Crystal	Symmetry	System	expt.	Theory	Remark	Calculated energy band gap [eV]
ordered AlP0.5As0.5	P-4m2	P-4m2 order with 22% unlike pairs	-	HSE06@PBE	-	2.04
barium titanium tin oxide Ba2TiSnO6	Fm-3m	at 8 GPa	-	GW (G₀W₀@PBE)	-	5.05
CsRbSn2Br6	P4/mmm	+2% biaxial strain in the (100) plane	-	HSE06@PBE	-	1.08
lanthanum scandium iron oxide La2ScFeO6	P4/mmm	at 5 GPa	-	GGA-PBEsol	-	0.00
Fe-Co compound Fe7Co	P-6m2	at 4 GPa	-	LDA+SOC	-	0.00
yttrium scandium aluminum oxide YScAl2O6	P-3m1	+1.2% biaxial strain in the (10-10) plane	-	HSE	-	5.58
MoSeTe	P-6m2	P-6m2 order with 7% unlike pairs	-	rev-vdW-DF2	-	0.30
ordered Si0.5Sn0.5	P6_3/mmc	-	-	LAK	-	0.00
Ni-Pd compound Ni5Pd	P-3m1	-	-	GGA-PBE	-	0.00
zinc-blende CdSe	F-43m	-	band gap 1.7 eV (zincblende, 300 K)	HSE	-	1.10
PbSb2O6-type calcium metaantimonate	-	+1.5% uniaxial strain along [1-100]	unstrained CaSb2O6 (P-31m): band gap 5.0 eV (powder, optical)	WC	-	2.76
Mo2SSe2Te	P3m1	-	-	HSEsol	doubtful: the step to a band edge, which was taken from another method's bands, may not hold here	0.00
HfGeTe4	Cmc2_1	-	band gap 0.6 eV (UV-vis-NIR absorption)	vdW-DF-cx	-	0.15
Ga2AlSbAs2	P3m1	-	-	HSE	-	0.51
barium gold oxide BaAu2O4	I4_1/a	-	-	HSE06@PBE	-	3.08
TiPtSe2Te2	P-3m1	at 3 GPa	-	GGA-PBEsol	-	0.00